Computed values

Nb2CSn MAX phase (P63/mmc)
functional: SCAN
density of states within about 0.2 eV of the Fermi level: 0.400 states/eV per atom

epsilon-cobalt monosilicide
functional: GGA-PBEsol
remark: without LO-TO splitting
top optical phonon: 441 cm⁻¹
expt.: highest zone-centre phonon = 423.4 cm⁻¹ (B20 cubic, single crystal, 40 K, inelastic neutron scattering)